1. CoFeVTi (F-43m), +1.6% (001) biaxial strain: r²SCAN (remark: doubtful) near-Fermi-level density of states (DOS, window half-width ≈ 0.2 eV) 0.756 states/eV per atom, avg. Fermi velocity v_F 2.749 10⁵ m/s, spin polarisation in the vicinity of the Fermi level 54.96 %, maximum spin magnetic moment on a single atom 1.773 μB, E(ε) − E(0) 5.676 meV/atom, average in-plane normal stress (+ tensile, − compressive) 4.474 GPa
2. AlZnAgSc (F-43m): LDA near-Fermi-level density of states (DOS, window half-width ≈ 0.2 eV) 0.297 states/eV per atom, avg. Fermi velocity v_F 7.929 10⁵ m/s
3. Sn6AuPd (R-3): rSCAN near-Fermi-level density of states (DOS, window half-width ≈ 0.2 eV) 0.409 states/eV per atom
4. NbTi2AlN4 (R3m), at the lattice parameters of CrTi2NbN4: PBEsol near-Fermi-level density of states (DOS, window half-width ≈ 0.2 eV) 0.336 states/eV per atom
5. Ga2HgRhSr (P4/mmm): PBEsol near-Fermi-level density of states (DOS, window half-width ≈ 0.2 eV) 0.548 states/eV per atom, polycrystalline shear modulus in the Voigt-Reuss-Hill approximation 20.72 GPa, Young's modulus (Voigt–Reuss–Hill average) 56.83 GPa, c11 199.0 GPa, c12 18.51 GPa, c13 11.15 GPa
6. Au3Ta2 (I4/mmm), +2% uniaxial strain parallel to [100]: PBEsol near-Fermi-level density of states (DOS, window half-width ≈ 0.2 eV) 0.613 states/eV per atom, uniaxial tensile stress (negative in compression) 3.881 GPa
7. carbon diselenide (P-3m1): rVV10 near-Fermi-level density of states (DOS, window half-width ≈ 0.2 eV) 0.686 states/eV per atom, avg. Fermi velocity v_F 5.271 10⁵ m/s, ΔE relative to Pbcn 724.1 meV/atom
8. Au3Pd2La2 (C2/m), -1.5% (010) biaxial strain: vdW-DF-cx near-Fermi-level density of states (DOS, window half-width ≈ 0.2 eV) 0.447 states/eV per atom
9. La2Ni4AlSi3 (P-4m2): BEEF-vdW near-Fermi-level density of states (DOS, window half-width ≈ 0.2 eV) 0.700 states/eV per atom
10. ZrPo (P6_3/mmc), +0.5% uniaxial strain parallel to [1-100]: r²SCAN near-Fermi-level density of states (DOS, window half-width ≈ 0.2 eV) 0.342 states/eV per atom, E(ε) − E(0) 0.164 meV/atom, uniaxial tensile stress (negative in compression) 0.373 GPa
11. Au4Pd (Immm): HSE06 near-Fermi-level density of states (DOS, window half-width ≈ 0.2 eV) 0.234 states/eV per atom
12. CuRuMoW (Pmm2), under an applied pressure of 10 GPa: PBEsol near-Fermi-level density of states (DOS, window half-width ≈ 0.2 eV) 0.721 states/eV per atom, avg. Fermi velocity v_F 4.071 10⁵ m/s
13. Al3Ru3WTi (Pmm2): HSE06 near-Fermi-level density of states (DOS, window half-width ≈ 0.2 eV) 0.433 states/eV per atom
14. Hf5Fe4Ge (P4/mmm): HISS near-Fermi-level density of states (DOS, window half-width ≈ 0.2 eV) 0.281 states/eV per atom
15. Co3Mn (P-6m2): LDA near-Fermi-level density of states (DOS, window half-width ≈ 0.2 eV) 1.394 states/eV per atom, avg. Fermi velocity v_F 2.673 10⁵ m/s, spin polarisation in the vicinity of the Fermi level 8.74 %, maximum spin magnetic moment on a single atom 1.206 μB; vs measured: Co0.75Mn0.25 (alloy, Fm-3m): ordered moment = 0.6 μB (for Co, average moment)
16. Sb2Ga2SSe5 (P-3m1): vdW-DF-cx near-Fermi-level density of states (DOS, window half-width ≈ 0.2 eV) 0.162 states/eV per atom